## PbFCl-type BaFBr, Se_Br center, substituted fraction x = 1/8
PBEsol results
computed maximum gap around the Fermi energy: 3.544 eV
computed E_LUMO − E_HOMO: 0.192 eV
experiment: undoped BaFBr (P4/nmm): optical gap 7.6 eV (excitation spectrum threshold)

## monoclinic PdSiS₃ (C2/m, monoclinic)
r2SCANh results
computed maximum gap around the Fermi energy: 2.051 eV
computed E_LUMO − E_HOMO: 2.051 eV

## BaAu2GeTe4 (I222)
PBE0 results
remark: doubtful
computed maximum gap around the Fermi energy: 1.038 eV

## monoclinic In₅AlP₅As (Pm, monoclinic), Al_In⁰ center (site 5 of 5), calculated in a cell of 24 atoms
HSE06 results
computed maximum gap around the Fermi energy: 1.514 eV
computed E_LUMO − E_HOMO: 1.514 eV

## CaIrO3-type MgSiO₃, Nb_Si center, substituted fraction x = 1/12
LDA results
computed maximum gap around the Fermi energy: 2.772 eV
computed E_LUMO − E_HOMO: 0.445 eV
experiment: undoped MgSiO3 (enstatite, Pbca): band gap 8.8 eV (300 K, normal-incidence specular reflectance)

## beta′-MoO3 (P21/c), Zr substituting for Mo (site 2 of 2), 1 in 8
HSE06 results
remark: doubtful: the cell isn't fully relaxed
computed maximum gap around the Fermi energy: 2.093 eV
computed E_LUMO − E_HOMO: 2.093 eV
net μ_spin per cell: 2 μ_B
largest atomic spin magnetic moment: 0.829 μ_B
experiment: undoped MoO3 (α, orthorhombic): band gap 3.0 eV (bulk, approximate value)

## cubic LiTaCoAl (F-43m, cubic), Li_Ta⁰ center, calculated in a cell of 32 atoms
rev-vdW-DF2 results
remark: doubtful: the moment doesn't fit the electron count, so bands are partly filled on this k-mesh
computed maximum gap around the Fermi energy: 0.842 eV
computed E_LUMO − E_HOMO: 0.000 eV

## rhombohedral ordered Mg₀.₂₅Zn₀.₇₅Se₀.₂₅Te₀.₇₅ (R3m, rhombohedral), Se_Te⁰ center (site 3 of 3), calculated in a cell of 32 atoms
HSE06 results
computed maximum gap around the Fermi energy: 2.084 eV
computed E_LUMO − E_HOMO: 2.084 eV

## monoclinic Ga₅AlP₄As₂ (Pm, monoclinic), Sb_P center (site 1 of 4), substituted fraction x = 1/8
HSE06 results
computed maximum gap around the Fermi energy: 1.730 eV
computed E_LUMO − E_HOMO: 1.730 eV

## perovskite CdSnO₃
LDA results
computed maximum gap around the Fermi energy: 0.882 eV
computed E_LUMO − E_HOMO: 0.882 eV
experiment: band gap 3.0 eV (powder)

## Mg2CuTeO6 (P1), neutral Mg vacancy (5-fold site), 30-atom cell
HSE06 results
remark: doubtful
computed maximum gap around the Fermi energy: 1.681 eV

## rhombohedral ordered In₀.₂Al₀.₈P₀.₈Sb₀.₂ (R3m, rhombohedral)
DD-r2SCANH results
computed maximum gap around the Fermi energy: 1.128 eV
computed E_LUMO − E_HOMO: 1.128 eV

## K2Pb2O3 (I213), Sn substituting for Pb, 1 in 8
RS-DDH results
computed maximum gap around the Fermi energy: 2.682 eV
computed E_LUMO − E_HOMO: 2.682 eV

## rhombohedral ScIn₂CrO₆ (R3, rhombohedral)
M06-SX results
computed maximum gap around the Fermi energy: 4.139 eV
computed E_LUMO − E_HOMO: 4.139 eV
largest atomic spin magnetic moment: 2.974 μ_B

## In6GaN7 (Imm2), neutral O interstitial, 28-atom cell
HSE06 results
computed maximum gap around the Fermi energy: 0.697 eV
computed E_LUMO − E_HOMO: 0.697 eV

## triclinic BiTaO₄
HSE06 results
computed maximum gap around the Fermi energy: 4.079 eV
computed E_LUMO − E_HOMO: 4.079 eV
experiment: band gap 3.06 eV (powder, UV-vis diffuse reflectance)

## monoclinic ordered Cd₀.₃₇₅Hg₀.₁₂₅Zn₀.₅S (Pm, monoclinic), Au_Zn center (site 1 of 4), substituted fraction x = 1/8
HSE12 results
remark: doubtful
computed maximum gap around the Fermi energy: 1.262 eV
net μ_spin per cell: 1 μ_B
largest atomic spin magnetic moment: 0.249 μ_B

## cubic double perovskite Sr2AlTaO6, Bi-on-Al substitution, site fraction 1/4
PBEsol results
computed maximum gap around the Fermi energy: 2.371 eV
computed E_LUMO − E_HOMO: 2.371 eV

## monoclinic K₂ThAu₂Te₄ (C2/m, monoclinic), Se_Te center (next to 2 Au), substituted fraction x = 1/16
HSE06 results
computed maximum gap around the Fermi energy: 1.431 eV
computed E_LUMO − E_HOMO: 1.431 eV

## glaserite-type K₁.₅Na₀.₅MoO₄ (P-3m1, trigonal), S_O center (3-fold site), substituted fraction x = 1/24
DD-RSH-CAM results
computed maximum gap around the Fermi energy: 7.027 eV
computed E_LUMO − E_HOMO: 7.027 eV

## delafossite CuGaO2 (R-3m)
HSE12s results
computed maximum gap around the Fermi energy: 2.706 eV
computed E_LUMO − E_HOMO: 2.706 eV
experiment: band gap 2.55 eV (powder, optical absorption)

## tetragonal GeSe₂ (I-42d, tetragonal), Bi_Ge center, substituted fraction x = 1/16
DD-r2SCANH results
computed maximum gap around the Fermi energy: 1.158 eV
computed E_LUMO − E_HOMO: 1.026 eV
net μ_spin per cell: 1 μ_B
largest atomic spin magnetic moment: 0.154 μ_B
experiment: undoped GeSe2 (amorphous, glass): optical gap 2.24 eV (approximate)

## scheelite ZrGeO₄
HISS results
computed maximum gap around the Fermi energy: 6.909 eV
computed E_LUMO − E_HOMO: 6.909 eV

## orthorhombic K₄H₃Cl (Cmmm, orthorhombic), V_H⁰ center (site 1 of 2), calculated in a cell of 48 atoms
HISS results
computed maximum gap around the Fermi energy: 2.907 eV
computed E_LUMO − E_HOMO: 1.292 eV
net μ_spin per cell: 1 μ_B
largest atomic spin magnetic moment: 0.024 μ_B

## orthorhombic ordered CuIn₀.₅Al₀.₅O₂ (Imm2, orthorhombic), Ga_In center, substituted fraction x = 1/4
r2SCAN results
computed maximum gap around the Fermi energy: 1.458 eV
computed E_LUMO − E_HOMO: 1.458 eV

## beta-InSe, Nb_Se center, substituted fraction x = 1/16
GW (G0W0 from r2SCAN) results
remark: doubtful
computed maximum gap around the Fermi energy: 0.318 eV
computed E_LUMO − E_HOMO: 0.318 eV
experiment: undoped InSe (P63/mmc): band gap 1.34 eV (12 K, photoluminescence)

## monoclinic RbCrSnSe₄ (Pm, monoclinic), V_Se⁰ center (site 3 of 4), calculated in a cell of 28 atoms
HSE06 results
computed maximum gap around the Fermi energy: 0.542 eV
computed E_LUMO − E_HOMO: 0.542 eV
net μ_spin per cell: 12 μ_B
largest atomic spin magnetic moment: 3.236 μ_B

## rhombohedral AlBN₂ (R3m, rhombohedral), B_Al⁰ center, calculated in a cell of 52 atoms
GW (G0W0 from r2SCAN) results
computed maximum gap around the Fermi energy: 4.598 eV
computed E_LUMO − E_HOMO: 4.598 eV

## rhombohedral ordered CdS₀.₇₅Se₀.₂₅ (R3m, rhombohedral), Zn_Cd center (site 1 of 8), substituted fraction x = 1/24
HSE06 results
computed maximum gap around the Fermi energy: 1.631 eV
computed E_LUMO − E_HOMO: 1.631 eV

## PdZnF4 (I-4), Cl substituting for F, 1 in 16
PBEsol results
computed maximum gap around the Fermi energy: 1.550 eV
computed E_LUMO − E_HOMO: 1.550 eV

## trigonal ordered Mg₀.₅Cd₀.₂₅Hg₀.₂₅Te (P3m1, trigonal), In_Hg center, substituted fraction x = 1/4
HSE06 results
remark: doubtful: the k-mesh, or the interpolation on it, may be too coarse
computed maximum gap around the Fermi energy: 1.137 eV

## triclinic PbCdS₂ (P1, triclinic), V_Pb⁰ center (site 3 of 3), calculated in a cell of 24 atoms
r2SCAN results
computed maximum gap around the Fermi energy: 1.352 eV
computed E_LUMO − E_HOMO: 0.000 eV